Calculated properties

At the DFT (PBEsol) level, hexagonal Co2BC (P-6m2, no. 187) shows a D(E) averaged from about 0.4 eV below to about 0.4 eV above E_F of 0.533 states/eV per atom.
According to rMS-RPBEl, tetragonal Zn2CuRu (P4_2/mmc, no. 131) has a D(E) averaged from about 0.4 eV below to about 0.4 eV above E_F of 0.531 states/eV per atom, a spin polarization near the Fermi level of -16.15 % and a max. atomic spin moment m_s of 0.825 μB.
According to MVS, trigonal Cr2VTi3N2 (P-3m1, no. 164) (remark: doubtful) has a D(E) averaged from about 0.4 eV below to about 0.4 eV above E_F of 0.663 states/eV per atom, a spin polarization near the Fermi level of 19.30 % and a max. atomic spin moment m_s of 3.295 μB.
At the DFT (r2SCAN) level, TaV3B4 (P-1) shows a D(E) averaged from about 0.4 eV below to about 0.4 eV above E_F of 0.295 states/eV per atom and an energy relative to the Cm ordering of 1.807 meV atom⁻¹.
At the hybrid DFT (HSE06) level, monoclinic Zn3Hg2SnSe6 (C2, no. 5) shows a D(E) averaged from about 0.4 eV below to about 0.4 eV above E_F of 0.119 states/eV per atom.
According to TASK, orthorhombic V2SSe3 (Pmn2_1, no. 31) ((001)-plane biaxial strain: +3%) (remark: doubtful: the average over energy may be far from the value at the Fermi level itself, and can even change the other way) has a D(E) averaged from about 0.4 eV below to about 0.4 eV above E_F of 0.505 states/eV per atom.
According to BEEF-vdW, triclinic NiCoPd2Sb8 (P-1, no. 2) ((001) in-plane biaxial strain of +1.5%, no out-of-plane cell relaxation) has a D(E) averaged from about 0.4 eV below to about 0.4 eV above E_F of 0.493 states/eV per atom.
At the DFT (r2SCAN) level, TiNiSi-type CoMnSi ((001)-plane biaxial strain: +2%) shows a D(E) averaged from about 0.4 eV below to about 0.4 eV above E_F of 0.305 states/eV per atom, a spin polarization near the Fermi level of -11.44 % and a max. atomic spin moment m_s of 3.472 μB. Measurements on unstrained CoMnSi (Pnma) find an ordered moment of 2.2 μB (for Mn, roughly, in the non-collinear state).
According to rev-vdW-DF2, trigonal Sn3VS2Se6 (P3m1, no. 156) has a D(E) averaged from about 0.4 eV below to about 0.4 eV above E_F of 0.343 states/eV per atom, a spin polarization near the Fermi level of 62.03 % and a max. atomic spin moment m_s of 1.424 μB.
At the hybrid DFT (HSE06) level, rhombohedral Ni2CoRuSi8 (R-3m, no. 166) (at a pressure of 12 GPa) shows a D(E) averaged from about 0.4 eV below to about 0.4 eV above E_F of 0.192 states/eV per atom.
At the rev-vdW-DF2 level, NbS2 (P63/mmc) (-3% uniaxial strain along [11-20], other dimensions held) shows a D(E) averaged from about 0.4 eV below to about 0.4 eV above E_F of 0.567 states/eV per atom.
According to hybrid DFT (HSE06), monoclinic Co2CuFeLa4Ge8 (Cm, no. 8) ((001) in-plane biaxial strain of -4.5%, no out-of-plane cell relaxation) has a D(E) averaged from about 0.4 eV below to about 0.4 eV above E_F of 0.286 states/eV per atom, a strain energy E_s of 60.80 meV atom⁻¹ and a ⟨σ_∥⟩ (tension positive) of -12.51 GPa.
At the DFT (PBEsol) level, orthorhombic Co2FeB (Pnma, no. 62) shows a D(E) averaged from about 0.4 eV below to about 0.4 eV above E_F of 0.951 states/eV per atom, a spin polarization near the Fermi level of -49.88 % and a max. atomic spin moment m_s of 2.270 μB.
At the HSE12s level, orthorhombic ZnAl5 (Pmma, no. 51) shows a D(E) averaged from about 0.4 eV below to about 0.4 eV above E_F of 0.349 states/eV per atom.
According to r²SCAN+rVV10, SiSbTe3 (Cm) has a D(E) averaged from about 0.4 eV below to about 0.4 eV above E_F of 0.399 states/eV per atom and an E − E(Cm order, 33% unlike pairs) of -0.001 meV atom⁻¹.
According to hybrid DFT (HSE06), monoclinic Mo8Nb2Ta (C2/m, no. 12) ((001)-plane biaxial strain: -1%) has a D(E) averaged from about 0.4 eV below to about 0.4 eV above E_F of 0.398 states/eV per atom, a strain energy E_s of 3.490 meV atom⁻¹ and a ⟨σ_∥⟩ (tension positive) of -3.599 GPa.
According to DFT (r2SCAN), monoclinic FeO2I (C2/m, no. 12) has a D(E) averaged from about 0.4 eV below to about 0.4 eV above E_F of 0.419 states/eV per atom and a max. atomic spin moment m_s of 3.905 μB.
At the hybrid DFT (HSE06) level, orthorhombic Mo2Zr3HfSi4 (Imma, no. 74) shows a D(E) averaged from about 0.4 eV below to about 0.4 eV above E_F of 0.275 states/eV per atom.
According to DFT (PBEsol), monoclinic AlZnMg2 (Pm, no. 6) has a D(E) averaged from about 0.4 eV below to about 0.4 eV above E_F of 0.350 states/eV per atom.
According to vdW-DF-cx, orthorhombic In2Ir (Fddd, no. 70) has a D(E) averaged from about 0.4 eV below to about 0.4 eV above E_F of 0.531 states/eV per atom.
According to DFT (PBEsol), hexagonal Zr5Ge3 (P6_3/mcm, no. 193) ((0001) in-plane biaxial strain of +2%, no out-of-plane cell relaxation) has a D(E) averaged from about 0.4 eV below to about 0.4 eV above E_F of 0.545 states/eV per atom, a strain energy E_s of 15.98 meV atom⁻¹ and a ⟨σ_∥⟩ (tension positive) of 6.479 GPa.
According to DFT (PBEsol), VCo5Ga6 (Immm) (+3% biaxial strain in the (010) plane, other dimensions held) has a D(E) averaged from about 0.4 eV below to about 0.4 eV above E_F of 0.707 states/eV per atom, a spin polarization near the Fermi level of 5.46 %, a max. atomic spin moment m_s of 1.576 μB and a ⟨σ_∥⟩ (tension positive) of 10.18 GPa.
According to MS-PBEl, monoclinic Ge6Si5C3 (Cm, no. 8) has a D(E) averaged from about 0.4 eV below to about 0.4 eV above E_F of 0.051 states/eV per atom.
According to TM, trigonal Al3In3P5Sb (P3m1, no. 156) ((10-10)-plane biaxial strain: +1.5%) has a D(E) averaged from about 0.4 eV below to about 0.4 eV above E_F of 0.092 states/eV per atom.
At the vdW-DF-cx level, cubic IrO2 (iridium oxide) (Pa-3, no. 205) (at a pressure of 20 GPa) shows a D(E) averaged from about 0.4 eV below to about 0.4 eV above E_F of 0.591 states/eV per atom.
According to TM, Ti2CrCoPt2Al2 (F222) has a D(E) averaged from about 0.4 eV below to about 0.4 eV above E_F of 0.486 states/eV per atom, a spin polarization near the Fermi level of 24.32 % and a max. atomic spin moment m_s of 1.218 μB.
At the DFT (r2SCAN) level, HfRuGe (Ima2) shows a D(E) averaged from about 0.4 eV below to about 0.4 eV above E_F of 0.344 states/eV per atom and a total energy with respect to the P-62m structure of -15.76 meV atom⁻¹.
According to DFT (PBEsol), AgCu2O4 (Imma) (-1.5% biaxial strain in the (010) plane, other dimensions held) has a D(E) averaged from about 0.4 eV below to about 0.4 eV above E_F of 0.462 states/eV per atom, a strain energy E_s of 3.733 meV atom⁻¹ and a ⟨σ_∥⟩ (tension positive) of -2.800 GPa.
At the DFT (PBEsol) level, monoclinic Sn2Au3Co3 (Pm, no. 6) (uniaxial strain ε = -2% along [010]) shows a D(E) averaged from about 0.4 eV below to about 0.4 eV above E_F of 1.010 states/eV per atom, a max. atomic spin moment m_s of 1.139 μB, a strain energy E_s of 1.507 meV atom⁻¹ and a uniaxial stress (tension positive) of -1.413 GPa.
According to DFT (r2SCAN), monoclinic AgGe2Te3 (C2/c, no. 15) ((010)-plane biaxial strain: +1%) has a D(E) averaged from about 0.4 eV below to about 0.4 eV above E_F of 0.434 states/eV per atom, a strain energy E_s of 1.347 meV atom⁻¹ and a ⟨σ_∥⟩ (tension positive) of 0.936 GPa.
At the DFT (PBEsol) level, orthorhombic Bi2InAlSc8N4 (Imm2, no. 44) ((001)-plane biaxial strain: +1%) shows a D(E) averaged from about 0.4 eV below to about 0.4 eV above E_F of 0.489 states/eV per atom, a strain energy E_s of 2.143 meV atom⁻¹ and a ⟨σ_∥⟩ (tension positive) of 2.027 GPa.
According to v2-sregTM, Zr2TiPtSe8 (P2/m) has a D(E) averaged from about 0.4 eV below to about 0.4 eV above E_F of 0.201 states/eV per atom.